First-principles data

As measured, CsSc(SeO3)2 (Pnma) has a volume of 17.12 Å³/atom (298 K, diffraction). We ran BEEF-vdW on CsSc(SeO3)2 (space group Pnma) and found that its volume per atom is 18.6 Å3/atom.